Computed values

rev-vdW-DF2 run on monoclinic Li2Ga2Se3S (#5) finished: calculated VBM–CBM gap = 2.04 eV
TM run on NiAu3 (I4/mmm) finished: cell volume per atom = 15.5 Å^3/atom
AM05 run on orthorhombic RhCu (#38) finished: calculated VBM–CBM gap = 0.00 eV
vdW-DF3-opt1 run on hexagonal CsNaSe (#187) finished: m_e* = 0.24 m_0
HSE06 run on rhombohedral LaScSe2 (#166) finished: DOS near E_F (about ±0.2 eV) = 0.412 states/eV per atom, average Fermi velocity = 6.688 10⁵ m/s
PET-MAD-S 1.6 (machine-learned potential) run on orthorhombic V3Ru (#71), cell parameters taken from Nb3Ru (remark: without LO-TO splitting) finished: highest Γ-point phonon frequency = 224 cm⁻¹
r2SCAN run on zinc-blende Si0.5Ge0.5, ε = +2.25% along [110], all other strain components zero (remark: without LO-TO splitting) finished: highest Γ-point phonon frequency = 411 cm⁻¹; vs observed: Si0.5Ge0.5 (diamond-type random alloy, Fd-3m): highest zone-centre phonon = 490 cm⁻¹ (film, 300 K, Raman scattering)
AM05 run on trigonal HfTiSn2C4 (#156) finished: formation enthalpy = 0.37 eV atom⁻¹
PET-OMat-S (machine-learned potential) run on tetragonal YCr2Ga2C (#123) finished: elastic constant C44 = 82.71 GPa, Poisson's ratio from the Hill-averaged bulk and shear moduli = 0.226, v_L (polycrystal) = 6.233 km/s, transverse wave speed c_T in a polycrystalline solid = 3.707 km/s, Debye temperature (elastic) = 499.8 K
AK13 run on Cd2BeS2Te (I-4m2) finished: calculated smallest direct gap = 2.197 eV
PET-OMat-S (machine-learned potential) run on In4Co4BiSb3 (P-43m), +2% uniaxial strain along [110], other dimensions held finished: lowest zone-center optical phonon frequency (negative if imaginary) = 53.92 cm⁻¹
PBEsol run on tetragonal CaAg4Zn2 (#139) finished: lowest zone-center optical phonon frequency (negative if imaginary) = 54.18 cm⁻¹, ab-plane electron-phonon resistivity at room temperature = 11.31 μΩ cm, phonon-limited resistivity along the c axis at room temperature = 10.46 μΩ cm, λ_ep = 0.347, electron mean free path (EMFP) at room temperature = 11.82 nm
BLYP run on hexagonal CuSe2 (copper diselenide) (#194) finished: DOS near E_F (about ±0.2 eV) = 0.583 states/eV per atom
HSE06 run on tetragonal BaIn2Ga2 (#139) finished: B_0 = 44 GPa
PBEsol run on HfV2C3 (P-3m1) finished: lowest zone-center optical phonon frequency (negative if imaginary) = 140.8 cm⁻¹, ab-plane electron-phonon resistivity at room temperature = 66.62 μΩ cm, phonon-limited resistivity along the c axis at room temperature = 56.28 μΩ cm, λ_ep = 0.795, electron mean free path (EMFP) at room temperature = 3.523 nm
HSE06 run on monoclinic YHOSe (#11) finished: shortest Se nearest-neighbour distance = 2.801 Å, d_max from Se to its first coordination shell = 2.935 Å